Computed values

| formula | symmetry | system | experiment | method | remark | result |
|---|---|---|---|---|---|---|
| InS | - | two-dimensional crystal | - | DFT (LDA) | - | calculated band gap 1.52 eV |
| thorianite (ThO2) | - | fluorine dopant on an oxygen site, 1 of 16 replaced | - | rev-vdW-DF2 | - | net spin moment of the cell 0.999 μB; largest spin moment on one atom 0.069 μB |
| SiGeN2O | P21 | (100) surface, 4.8 Å film | - | SevenNet-l3i5 (machine-learned potential) | - | surface energy 1.65 J/m² |
| BiSbSTe2 | R3m | sheet, 1 layer | - | DFT (LDA) | - | calculated smallest direct gap 1.170 eV |
| Y2TaNbO8 | C2, monoclinic | nitrogen dopant on an oxygen site (site 1 of 4), 1 of 16 replaced | - | HSE06@PBE | - | calculated widest gap near the Fermi level 2.929 eV; calculated gap between filled and empty levels 2.023 eV; net spin moment of the cell 1 μB; largest spin moment on one atom 0.246 μB |
| ordered Cd0.5Zn0.5Se | R3m, rhombohedral | (11-20) slab, d_slab = 6.1 Å | - | revPBE | - | electron affinity 3.60 eV |
| Fe3NiSbAs7 | Pm, monoclinic | - | - | AM05 | doubtful: it includes the strain energy of another functional's geometry | energy of mixing from Fe3NiSb8 and Fe3NiAs8 in the P2/m structure 28.79 meV/atom |
| Ga2PSb | P3m1 | (11-20) surface, 4.1 Å film | - | DFT-PBEsol | doubtful: it includes the strain energy of another functional's geometry | surface energy 0.47 J/m² |
| A15 Mo3Os | Pm-3n, cubic | iron dopant on an osmium site, 1 of 8 replaced | - | DFT-PBEsol | - | lattice constant a 4.932 Å; mean distance from the doped site to its 12 nearest neighbours 2.729 Å; change in volume per atom -0.641 % |
| WMoC | P3m1, trigonal | - | - | DFT-PBEsol | - | lattice constant a 3.032 Å; lattice constant c 4.635 Å; density 13.13 g/cm³; mean distance to the nearest neighbour 2.105 Å; shortest distance between two atoms 2.104 Å |
| Hf2CN | P4/mmm, tetragonal | (110) slab, d_slab = 9.1 Å | - | AM05 | - | density of states within about 0.2 eV of the Fermi level 0.204 states/eV per atom |
| ReSTe | F-43m, cubic | (001) slab, d_slab = 5.1 Å | - | DFT-PBE | - | work function 4.75 eV |
| CdMnO2 | C2/m, monoclinic | neutral vacant manganese site, 32-atom simulation cell | - | DFT (LDA) | doubtful: the moment doesn't fit the electron count, so bands are partly filled on this k-mesh | calculated gap between filled and empty levels 0.000 eV |
| InBAl8As6Sb4 | Pm, monoclinic | - | - | DFT-PBEsol | - | formation energy -0.13 eV per atom |
| rock-salt PbSe | Fm-3m, cubic | - | volume = 28.67 Å³/atom (298 K, diffraction) | PET-MAD-S 1.6 (machine-learned potential) | - | volume 29.6 Å³ per atom |
| beta-PbO | - | two-dimensional crystal, layer number N = 1 | - | DFT (LDA) | - | ionization energy 5.09 eV |
| tetragonal WSi2 | I4/mmm | (001) surface, 15.6 Å film | - | DFT (LDA) | - | surface energy 2.85 J/m² |
| Sn4SiGe3O16 | Imm2 | - | - | DFT-PBE | - | formation energy -1.65 eV per atom |
| W3TeS5 | Cm, monoclinic | - | - | DFT (LDA) | doubtful: it includes the strain energy of another functional's geometry | energy of mixing from WS2 and WTe2 in the R3m structure 22.30 meV/atom |
| MgCdZnO3 | P3m1, trigonal | (11-20) slab, d_slab = 4.6 Å | - | DFT-PBEsol | - | surface energy 1.45 J/m² |
| Cd6Se5Te | R3, rhombohedral | - | - | DFT (LDA) | - | lattice constant a 7.461 Å; lattice constant c 21.12 Å |
| MoSSe | P-6m2, hexagonal | phosphorus dopant on a sulfur site, P doping level: 25% | - | DFT-HSE06 | doubtful | net spin moment of the cell 0.120 μB; largest spin moment on one atom 0.104 μB |
| RhO2 | P42/mnm | (100) surface, 4.5 Å film | - | DFT (LDA) | - | work function 6.65 eV |
| SnSe | - | (001) film, about 12 Å thick | - | r²SCAN+rVV10 | - | electron affinity 3.65 eV |